Computed values

| crystal | symmetry | system | experiment | functional | cell volume per atom [Å³ per atom] |
|---|---|---|---|---|---|
| Ba5Se4Te | Immm | - | - | DFT-r2SCAN | 38.2 |
| Ba2HfS2Se2 | I4/mmm | - | - | SG4 | 27.7 |
| tetragonal Pt<sub>3</sub>Ag | #139 | - | Pt3Ag (Pm-3m): volume 14.83 Å³/atom (diffraction) | DFT-HSE06 | 15.6 |
| orthorhombic Sc<sub>2</sub>ZrN<sub>3</sub> | #71 | -1% [010] uniaxial strain | - | SevenNet-l3i5 (machine-learned potential) | 11.7 |
| tetragonal ZrTiAs | #139 | at 5 GPa | - | AM05 | 16.6 |
| trigonal Hf<sub>2</sub>VSe<sub>4</sub>Te<sub>2</sub> | #156 | - | - | rVV10 | 26.1 |
| B11 AgTi | #129 | - | AgTi (P4/mmm): volume 17.17 Å³/atom (diffraction) | PET-OMAD-S (machine-learned potential) | 16.5 |
| rhombohedral tritin tetranitride | #166 | - | - | DFT-r2SCAN | 13.1 |